C8H12FeKN8 (C2/c): theory against experiment

Volume. Calculations give 11.02 Å³/atom with r²SCAN+rVV10. Measurements give 11.71 Å³/atom (193 K, diffraction).